compound, symmetry, system, expt., functional, remark, result
SnWO5, #6, -, -, SevenNet-0 (machine-learned potential), without LO-TO splitting, highest Γ-point phonon frequency 830 cm⁻¹
NiCo2S4, Fd-3m, +1.5% biaxial strain in the (001) plane, -, PBEsol, -, D_calc 5.122 g cm⁻³; mean nearest-neighbor separation 2.171 angstrom; shortest Ni nearest-neighbour distance 2.153 angstrom; first-shell Ni bond distance (max.) 2.153 angstrom; out-of-plane strain normal to (001) -1.327 %
Li2SnWTe6, #146, -, -, PBE, -, average DOS within approximately ±0.2 eV of the Fermi level 0.480 states/eV per atom
alpha-quartz silicon dioxide, -, at 20 gigapascals, SiO2 (P3221) at ambient pressure: volume 12.55 Å³/atom (diffraction), non-SCC DFTB (tight binding), -, average volume per atom 9.3 A^3/atom
rhombohedral perovskite potassium niobium oxide, -, +2% biaxial (0001) strain at constant perpendicular cell length, -, GW (G0W0 from PBEsol), -, computed minimum vertical band gap 5.403 eV
Ag2HfMoO6, R-3, -, -, PET-OMAD-S (machine-learned potential), -, "G_Hill 63.77 GPa; VRH Young's modulus 171.3 GPa; Voigt-Reuss-Hill Poisson ratio ν_VRH 0.343; longitudinal sound speed in the polycrystalline material 5.721 km s⁻¹; speed of sound (shear waves, polycrystal) 2.798 km s⁻¹; θD from the mean sound velocity 409.3 K"
Hf2TiNb3N6, P3m1, -, -, LDA, -, lattice constant a 3.090 angstrom; unit-cell edge length c 15.11 angstrom; D_calc 10.20 g cm⁻³; mean nearest-neighbor separation 2.171 angstrom
InGa3PAs3, #6, under uniaxial strain of -1.5% in the [010] direction, -, PBEsol, -, first-shell In bond distance (max.) 2.582 angstrom; average transverse strain 0.361 %
AgYF2I2, #160, -, -, PBE0, -, computed energy band gap 2.55 eV
Sb2Se3 (antimony(III) selenide), #62, under uniaxial strain of +1.5% in the [010] direction, "unstrained Sb2Se3 (orthorhombic, Pnma): band gap 1.2 eV", HSE06@PBE, -, computed energy band gap 1.19 eV
Ge3Si5C4, #6, ε_biax = -1.6% in the (100) plane, -, PET-OMAD-S (machine-learned potential), -, "elastic strain energy 4.503 meV atom⁻¹; average in-plane normal stress (+ tensile, − compressive) -3.425 GPa"
Ba2TiZrO6, #123, under uniaxial strain of -1% in the [100] direction, -, PET-OMAD-S (machine-learned potential), -, "elastic strain energy 1.068 meV atom⁻¹; uniaxial stress (+ tensile, − compressive) -2.545 GPa"
rock-salt scandium mononitride, -, ε_biax = -3% in the (001) plane, unstrained ScN (Fm-3m): volume 10.94 Å³/atom (diffraction), PET-OMat-S (machine-learned potential), -, average volume per atom 11.0 A^3/atom
V3PdCd8, #123, -, -, optB88-vdW, not the ground state, net spin moment 0.74 Bohr magnetons per atom
zinc-blende SiGe, F-43m, -, -, r2SCAN, -, average volume per atom 21.4 A^3/atom
BiVS4, P2/m, +1.5% uniaxial strain along [010], -, LDA, "doubtful: the average over energy may be far from the value at the Fermi level itself, and can even change the other way", average DOS within approximately ±0.2 eV of the Fermi level 0.365 states/eV per atom
Bi2FeAlO6, R3, -0.5% uniaxial strain along [0001], -, PBE, not the ground state, net spin moment 0.50 Bohr magnetons per atom
ZnGeO3 (zinc metagermanate), #12, -, -, PBEsol, -, formation energy -1.62 eV/atom
InGa3Al2N6, #156, ε_biax = -0.75% in the (0001) plane, -, PET-OMAD-S+D3(BJ) (machine-learned potential), -, average volume per atom 11.4 A^3/atom
Fe3Co2Ni, P4/mmm, -, -, PBE, -, net spin moment 2.10 Bohr magnetons per atom
sulvanite copper niobium selenide, #215, -, -, r2SCAN, -, total (electronic + ionic) dielectric constant 7.2
GaTe, -, sheet, -, optB88-vdW, -, ionization potential 5.45 eV
Ti3Mn3Sn2, #187, under uniaxial strain of -0.5% in the [0001] direction, -, PBE, doubtful, "average DOS within approximately ±0.2 eV of the Fermi level 1.183 states/eV per atom; spin polarisation near the Fermi level -24.27 %; largest atomic spin magnetic moment 2.703 μB; elastic strain energy 0.084 meV atom⁻¹; uniaxial stress (+ tensile, − compressive) -0.670 GPa"
NaH (sodium hydride), #225, -, -, mBJ, -, computed energy band gap 6.72 eV
Sn8STe7, #47, -, -, PET-OMAD-S (machine-learned potential), without LO-TO splitting, highest Γ-point phonon frequency 136 cm⁻¹
HfSiC2, #160, ε_biax = +1.5% in the (0001) plane, -, SevenNet-l3i5+D3(BJ) (machine-learned potential), -, "elastic strain energy 6.025 meV atom⁻¹; average in-plane normal stress (+ tensile, − compressive) 4.764 GPa"
GaP (gallium(III) phosphide), #166, ε_biax = +3.6% in the (0001) plane, -, MACE-MPA-0 (machine-learned potential), -, "elastic strain energy 25.62 meV atom⁻¹; average in-plane normal stress (+ tensile, − compressive) 4.884 GPa"
ScInAlN3, Imm2, -, -, PBEsol, -, average volume per atom 10.8 A^3/atom
GaInO3, #148, -, GaInO3 (P63/mmc): volume 11.42 Å³/atom (diffraction), PBEsol, -, average volume per atom 11.1 A^3/atom
CoNiSi4, #123, under uniaxial strain of -1.6% in the [100] direction, -, PBEsol, -, average volume per atom 12.6 A^3/atom
cubic perovskite BZO, -, -, volume 14.73 Å³/atom (diffraction), PET-OMAD-S (machine-learned potential), -, average volume per atom 14.6 A^3/atom
SnGeO2, #8, -, -, LDA, -, average volume per atom 15.1 A^3/atom